First-principles data

formula; symmetry; system; functional; remark; result; measured
WZ indium phosphide; -; substitutional Sb impurity at the In site, sublattice concentration 1/24; DFT-r2SCAN; -; "calculated largest spacing between adjacent energy levels near the Fermi level 0.520 eV; calculated E_LUMO − E_HOMO 0.358 eV"; InP (P63mc): band gap 1.42 eV (nanostructure, 300 K, photoluminescence)
RaN2; C2/c, no. 15; -; DFT-HSE06; doubtful: it includes the strain energy of another functional's geometry; formation enthalpy -0.28 eV atom⁻¹; -
β-bismuth monoiodide; C2/m, no. 12; neutral vacant I site (site 2 of 2), 24-atom supercell, Bi-rich conditions; DFT-r2SCAN; doubtful: it includes the strain energy of another functional's geometry; formation enthalpy 1.06 eV; -
Co3Ni(111) surface; Pm-3m, no. 221; t_film = 8.0 Å; DFT-r2SCAN; -; specific surface energy 2.31 J/m2; -
PtAg(010) surface; Pmmn, no. 59; t_film = 7.1 Å; DFT-PBEsol; -; specific surface energy 1.37 J/m2; -
Au2In2SnBi(11-20) surface; R3m, no. 160; t_film = 9.3 Å; DFT-HSE06; -; N(E) within ~0.2 eV of E_F 0.427 states/eV per atom; -
Hf5Ru4Co(101) surface; P4/mmm, no. 123; t_film = 9.4 Å; DFT-HSE06; -; N(E) within ~0.2 eV of E_F 0.233 states/eV per atom; -
Au2Cu13(100) surface; P-1, no. 2; t_film = 10.7 Å; BEEF-vdW; -; workfunction 4.66 eV; -
CoNi4; I4/m, no. 87; -; DFT-r2SCAN; -; "elastic tensor component C13 178.6 GPa; elastic tensor component C33 278.6 GPa; elastic tensor component C44 150.2 GPa; largest single-site spin moment (m_max) 1.999 Bohr magnetons; Voigt-Reuss-Hill Poisson ratio ν_VRH 0.301; aggregate compressional wave velocity V_P 6.179 km/s"; -
TiRu4Ge3; Pmmm, no. 47; -; MACE-MPA-0 (machine-learned potential); -; bulk modulus 246 GPa; -
Ca2Au3Ag; Fmmm, no. 69; -; DFT-r2SCAN; -; volume per atom 22.8 A^3/atom; -
Pt4In; -; (100) surface slab, t_film ≈ 9 Å, surface ∥ parent {310}_cubic, outermost Pt → Ir; DFT-HSE06; -; calculated E_gap 0.00 eV; -
ScNiF5; C2/c; neutral Ni-on-Sc antisite, 28-atom cell, from the pure elements; DFT-HSE06; "not the ground state; doubtful: it includes the strain energy of another functional's geometry"; formation enthalpy 9.79 eV; -
Pt6CuAgZn; Fmm2; -; DFT (LDA); doubtful: it includes the strain energy of another functional's geometry; ΔE_mix vs. Fmmm Pt6Cu2Zn and Fmmm Pt6Ag2Zn 15.87 meV atom⁻¹; -
MoCu; P4/mmm, no. 123; -; r²SCAN+rVV10; -; N(E) within ~0.4 eV of E_F 0.649 states/eV per atom; -
SrI2; R-3m; -; DFT (LDA); -; reciprocal of the direction-averaged inverse hole effective mass 0.596 mₑ; -
V3C; Pnma; -; DFT-PBEsol; -; bulk modulus 250 GPa; -
Ag3AuSe2; R32, no. 155; substitutional Zn impurity at the Au site, sublattice concentration 1/4; DFT-PBEsol; -; N(E) within ~0.4 eV of E_F 0.146 states/eV per atom; -
Ga4AlAs4Sb; R3m; (11-20) surface, 8.1 Å film; r²SCAN+rVV10; -; calculated minimum vertical band gap 1.549 eV; -
GaAlSSe2; Cc; (010) surface, 11.5 Å film; HSE12s+SOC; -; calculated minimum vertical band gap 3.025 eV; -
CuAg3Hg2Si2S8; P1; -; optPBE-vdW; doubtful: it includes the strain energy of another functional's geometry; formation enthalpy -0.41 eV atom⁻¹; -
Fe3PtPd2(110) surface; Pmmm, no. 47; t_film = 6.5 Å; DFT-r2SCAN; doubtful; DOS spin polarization near E_F -61.79 %; -
TaNb2Ge2; P4/mbm, no. 127; substitutional In impurity at the Ge site, sublattice concentration 1/12; DFT-PBEsol; -; N(E) within ~0.4 eV of E_F 0.536 states/eV per atom; -
Sc6Ag5Cu; Immm, no. 71; neutral vacant Ag site (next to 6 Ag and 8 Sc), supercell of 24 atoms; GAM; -; N(E) within ~0.4 eV of E_F 1.300 states/eV per atom; -
KGdS2; R-3m; (11-20) surface, 4.0 Å film; HISS; -; CBM depth below vacuum 1.89 eV; -
ordered Mg0.5Cd0.25Zn0.25S; Cm, no. 8; -; DFT-r2SCAN; -; formation enthalpy -1.26 eV atom⁻¹; -
ordered BaSe0.5Te0.5(110) surface; P4/mmm, no. 123; t_film = 10.1 Å; DFT-PBEsol; -; ionization potential (IP) 4.33 eV; -
TaWSe4; Pmma; sheet, 1 layer; DFT (LDA); doubtful: it includes the strain energy of another functional's geometry; formation enthalpy -0.58 eV atom⁻¹; -
Ti2GaC MAX phase; P63/mmc; (10-10) surface, 5.3 Å film; DFT-r2SCAN; -; "mean nearest-neighbour (NN) spacing 2.218 Å; slab thickness d between the centres of the outermost atoms 5.316 Å; closest atom–atom distance 2.028 Å"; -
Ga3AlP3As; Pmm2; (100) surface, 9.7 Å film; DFT-PBEsol; -; CBM depth below vacuum 4.56 eV; -
LaIr2SnGe; Cmme, no. 67; substitutional Pt impurity at the Ir site (5-fold site), sublattice concentration 1/12; vdW-DF-cx; -; N(E) within ~0.4 eV of E_F 0.554 states/eV per atom; -
sulfur; P32, no. 145; -; ωB97X; -; "calculated largest spacing between adjacent energy levels near the Fermi level 7.960 eV; calculated E_LUMO − E_HOMO 7.960 eV"; S (orthorhombic, Fddd): band gap 2.6 eV